Calculated properties

## Ni3Zn3Pb2 in Pmm2
rSCAN results
remark: doubtful: it includes the strain energy of another functional's geometry
energy of formation: 0.10 eV per atom

## GaAlB3N5 in R3m, biaxially strained by -1.5% in the (11-20) plane
PET-OMat-S (machine-learned potential) results
volume: 7.8 Å³ per atom

## HfSn3O8 in I-42m, at 2.5 gigapascals
r²SCAN results
mean electron mass: 0.26 electron masses

## CoNiB in Ima2
PBE results
lattice constant a: 4.209 Å
lattice constant b: 4.974 Å
lattice constant c: 4.978 Å
density: 8.187 g/cm³
mean distance to the nearest neighbour: 2.116 Å
shortest distance from Ni to its first shell of neighbours: 2.126 Å

## CuAgB2H8 in P3m1
PBEsol results
energy of formation: 0.10 eV per atom

## ordered In0.5Ga0.5P0.5As0.5 in P3m1, biaxially strained by +1% in the (11-20) plane
PBEsol results
strain normal to the (11-20) plane: -0.636 %

## ordered SrHf0.5Ti0.5O3 in P4/mmm
PBEsol results
density: 6.437 g/cm³
mean distance to the nearest neighbour: 2.130 Å
lattice constant a: 4.015 Å
lattice constant c: 7.962 Å
mean distance from the Sr site to its 12 nearest neighbours: 2.832 Å

## orthorhombic silicon(IV) sulfide, -2.25% strain applied along the [010] axis
PET-MAD-S 1.6+D3(BJ) (machine-learned potential) results
volume: 24.6 Å³ per atom
measured: unstrained SiS2 (Ibam): volume = 24.96 Å³/atom (diffraction)